We ran DFT (LDA) on a nanosheet of ordered GeS0.5Se0.5 (No. 11) (thickness of 3 layers) and found that its E_vac − E_VBM is 4.6 eV. When GeS0.5Se0.5 (alloy, Pnma) is measured, the ionisation energy is 5.6 eV (XPS). We ran LDA (VWN) on a nanosheet of 3R-tungsten disulfide (thickness of 3 layers) and found that its calculated Eg is 1.1 eV. Measurements on WS2 (R3m) find a band gap of 2.38 eV (nanostructure, 1 layer, 295 K, scanning tunnelling spectroscopy). When the (100) ZrGa3 surface (No. 139) (5.9 Å thick) is calculated with DFT (LDA), the surface energy γ is 1.8 J/m2. When TaWSi4 (No. 12) is calculated with optB88-vdW, the average DOS within approximately ±0.4 eV of the Fermi level is 0.246 states/eV per atom.